First-principles data

KTiO(AsO4) in Pna21 by r²SCAN+D4 -> volume 14 Å³/atom [experimental value: volume 14.43 Å³/atom (293 K, diffraction)]
Na2WO4 in Fd-3m by HSE06+D3 -> volume 13 Å³/atom [experimental value: volume 13.59 Å³/atom (298 K, diffraction)]
LaV<sub>2</sub>Al<sub>20</sub> in Fd-3m by optB88-vdW -> volume 17 Å³/atom [experimental value: volume 16.99 Å³/atom (293 K, diffraction)]
AlB2-type CrB2 in P6/mmm by B3LYP -> spin moment of Cr 2.32 μB [experimental value: ordered moment 0.5 μB (hexagonal C32 (AlB2-type), single crystal, for Cr, neutron scattering)]
Nb<sub>4</sub>AlC<sub>3</sub> in P6<sub>3</sub>/mmc by rev-vdW-DF2 -> bulk modulus 221 GPa
Heusler Ru<sub>2</sub>MnSi by SCAN -> spin moment of Mn 3.21 μB
γ(H)-Bi<sub>2</sub>MoO<sub>6</sub> by HSEsol -> volume 15 Å³/atom [experimental value: Bi2MoO6 (Pca21): volume 13.62 Å³/atom (diffraction)]
iron oxychloride in Pmmn by vdW-DF2 -> formation energy -1.3 eV/atom [experimental value: formation enthalpy -411 kJ/mol (powder, 298.15 K, HCl solution calorimetry)]
tetragonal silver thiogallate by MS2 -> lattice constant a 5.753 Å, lattice constant c 10.404 Å [experimental value: a = 5.755, c = 10.28 Å (chalcopyrite, 298 K)]
lutetium manganite in P6<sub>3</sub>cm by PBEsol, Reuss's bound at 300 K, on the crystal relaxed again in that -> bulk modulus 163 GPa
silver by OFR2 -> longitudinal speed of sound 3.88 km/s, transverse speed of sound 1.73 km/s, Debye temperature 224 K [experimental value: longitudinal speed of sound 3600 m/s (typical value), transverse speed of sound 1.59 km/s (293 K, isotropic solid), Debye temperature 220 K (approximate, rounded value)]
B19 TiPd by DFT-HSE06 -> spin moment of Ti 0.60 μB
B2 iron monoaluminide by DFT-PBEsol -> volume 12 Å³/atom [experimental value: volume 12.32 Å³/atom (diffraction)]
chalcopyrite zinc tin arsenide by vdW-DF3-opt2 -> longitudinal speed of sound 4.25 km/s, transverse speed of sound 2.39 km/s, Debye temperature 266 K [experimental value: transverse speed of sound 2.49 km/s, Debye temperature 270 K (from elastic constants)]
α-copper(I) azide by BLYP -> electronic permittivity 1.75
Ba3Zr2S7 in P42/mnm by DFT-HSE06 -> volume 27 Å³/atom [experimental value: volume 26.32 Å³/atom (153 K, diffraction)]